Computed values

Formula	Space group	Case	Functional	Remark	Result	lab value
triclinic Sr$_2$Zn$_2$P$_3$	#2	As on the P site (AsP) (4-fold site), 1 of 12 replaced	PBE0	-	calculated largest energy gap near the Fermi level 1.447 eV; calculated ε(lowest unoccupied) − ε(highest occupied) 1.447 eV	-
Mg2Zn2S3Te	P3m1	neutral F interstitial, 32-atom cell	DFT-HSE06	doubtful	calculated largest energy gap near the Fermi level 1.029 eV; total spin moment per cell 0.000 μ_B; highest spin moment of any atom 0.000 μ_B	-
tetragonal lanthanum vanadate	#141	W on the vanadium site (W$_{V}$), 1 of 6 replaced	DFT-HSE06	-	calculated largest energy gap near the Fermi level 4.403 eV; calculated ε(lowest unoccupied) − ε(highest occupied) 0.000 eV	undoped LaVO4 (monoclinic monazite, P21/c): band gap 3.5 eV (powder)
CaSiF6	Fm-3m, No. 225	neutral V_Ca, 32-atom host supercell	DFT (LDA)	-	calculated largest energy gap near the Fermi level 7.208 eV; calculated ε(lowest unoccupied) − ε(highest occupied) 0.000 eV	-
ramsdellite titanium dioxide	-	Te on the Ti site (TeTi), 1 of 16 replaced	DFT-HSE06	-	calculated largest energy gap near the Fermi level 2.977 eV; calculated ε(lowest unoccupied) − ε(highest occupied) 2.977 eV	undoped TiO2 (tetragonal): band gap 3.05 eV
orthorhombic barium titanate (BaTiO$_3$)	#20	Pd on the Ti site (PdTi) (site 1 of 2), 1 of 6 replaced	DFT-PBEsol	-	calculated largest energy gap near the Fermi level 1.788 eV; calculated ε(lowest unoccupied) − ε(highest occupied) 1.788 eV	undoped BaTiO3 (tetragonal, P4mm): band gap 3.2 eV
orthorhombic RaAg$_2$SnS$_4$	#23	neutral vacant S site (VS), 32-atom simulation cell	r2SCANh	-	calculated largest energy gap near the Fermi level 1.879 eV; calculated ε(lowest unoccupied) − ε(highest occupied) 1.879 eV	-
lithium niobate-type zinc metagermanate	-	Hg on the Zn site (HgZn), 1 of 14 replaced	SCAN+rVV10	-	calculated largest energy gap near the Fermi level 2.106 eV; calculated ε(lowest unoccupied) − ε(highest occupied) 2.106 eV	-
RbGaCr2O8	C2/m	Sr substituting for Rb, 1 in 4	DFT-HSE06	-	calculated largest energy gap near the Fermi level 2.550 eV; calculated ε(lowest unoccupied) − ε(highest occupied) 0.480 eV; total spin moment per cell 1 μ_B; highest spin moment of any atom 0.461 μ_B	-
rhombohedral LiSbS$_2$	#148	Zn on the Li site (ZnLi), with 16.7% zinc	DFT-r2SCAN	-	calculated largest energy gap near the Fermi level 1.168 eV; calculated ε(lowest unoccupied) − ε(highest occupied) 0.000 eV	-
InAl3PAs3	Pmm2	Zn substituting for Al (site 3 of 3), 1 in 12	DFT-HSE06	-	calculated largest energy gap near the Fermi level 1.760 eV; calculated ε(lowest unoccupied) − ε(highest occupied) 0.000 eV	-
orthorhombic CsCaAt$_3$	#63	-	TASK	-	calculated largest energy gap near the Fermi level 4.775 eV; calculated ε(lowest unoccupied) − ε(highest occupied) 4.775 eV	-
triclinic ordered W$_{0.5}$Mo$_{0.5}$S$_{0.25}$Te$_{1.75}$	#1	-	r2SCAN+rVV10	-	calculated largest energy gap near the Fermi level 0.669 eV; calculated ε(lowest unoccupied) − ε(highest occupied) 0.669 eV	-
cubic Rb$_2$VMnF$_6$	#225	-	DD-r2SCANH	-	calculated largest energy gap near the Fermi level 5.336 eV; calculated ε(lowest unoccupied) − ε(highest occupied) 5.336 eV; highest spin moment of any atom 4.670 μ_B	-
rhombohedral TlSnBr$_3$	#161	Hg on the Tl site (HgTl), 1 of 6 replaced	DFT-PBEsol	doubtful: the moment doesn't fit the electron count, so bands are partly filled on this k-mesh	calculated largest energy gap near the Fermi level 0.816 eV; calculated ε(lowest unoccupied) − ε(highest occupied) 0.000 eV	-
LiNbO3-type magnesium titanate	#161	Ni on the Ti site (NiTi), 1 of 8 replaced	r2SCANh	-	calculated largest energy gap near the Fermi level 2.583 eV; calculated ε(lowest unoccupied) − ε(highest occupied) 2.583 eV	undoped MgTiO3 (geikielite, R-3): band gap 3.7 eV
rhombohedral ordered ZnIn$_{1.5}$Al$_{0.5}$O$_4$	#166	Pb on the In site (PbIn), 1 of 6 replaced	DFT-HSE06	-	calculated largest energy gap near the Fermi level 1.782 eV; calculated ε(lowest unoccupied) − ε(highest occupied) 0.000 eV	-
brownmillerite-type dicalcium aluminate	-	Zr on the Al site (ZrAl) (4-fold site), 1 of 8 replaced	DFT-HSE06	-	calculated largest energy gap near the Fermi level 3.003 eV; calculated ε(lowest unoccupied) − ε(highest occupied) 1.393 eV; total spin moment per cell 1 μ_B; highest spin moment of any atom 0.380 μ_B	-
tetragonal ordered CsCaP$_{0.5}$As$_{0.5}$	#99	-	DFT-HSE06	-	calculated largest energy gap near the Fermi level 2.328 eV; calculated ε(lowest unoccupied) − ε(highest occupied) 2.328 eV	-
cubic tin dioxide	#205	Si on the O site (SiO), with 12.5% silicon	DFT-HSE06	-	calculated largest energy gap near the Fermi level 1.239 eV; calculated ε(lowest unoccupied) − ε(highest occupied) 0.753 eV	undoped SnO2 (phase not stated): band gap 3.6 eV (bulk, approximate)
chalcopyrite copper gallium diselenide	-	As on the Ga site (AsGa), 1 of 8 replaced	DFT (LDA)	-	calculated largest energy gap near the Fermi level 0.236 eV; calculated ε(lowest unoccupied) − ε(highest occupied) 0.236 eV	undoped CuGaSe2 (chalcopyrite, I-42d): band gap 1.67 eV
monoclinic ordered W$_{0.75}$Mo$_{0.25}$Se$_{1.75}$Te$_{0.25}$	#6	neutral antisite Te on the Se sublattice (TeSe) (site 6 of 7), 24-atom simulation cell	r2SCAN+D3(BJ)-ATM	-	calculated largest energy gap near the Fermi level 1.055 eV; calculated ε(lowest unoccupied) − ε(highest occupied) 1.055 eV	-
rhombohedral Ga$_5$Al$_2$As$_6$Sb	#160	neutral vacant Ga site (VGa) (site 4 of 5), 42-atom simulation cell	DFT-HSE06	-	calculated largest energy gap near the Fermi level 0.206 eV; calculated ε(lowest unoccupied) − ε(highest occupied) 0.000 eV; highest spin moment of any atom 0.296 μ_B	-
cubic RbBaRhF$_6$	#216	Cl on the F site (ClF), with 16.7% chlorine	DFT-r2SCAN	-	calculated largest energy gap near the Fermi level 2.345 eV; calculated ε(lowest unoccupied) − ε(highest occupied) 2.345 eV	-